- orthorhombic germanium(II) selenide: HSE06 theoretical E$_{gap}$ 0.37 eV [experiment: band gap 1.2 eV (optical)]
- K$_{2}$NaScBr$_{6}$ (potassium sodium scandium bromide) in R3, rhombohedral: HSE06 theoretical E$_{gap}$ 4.75 eV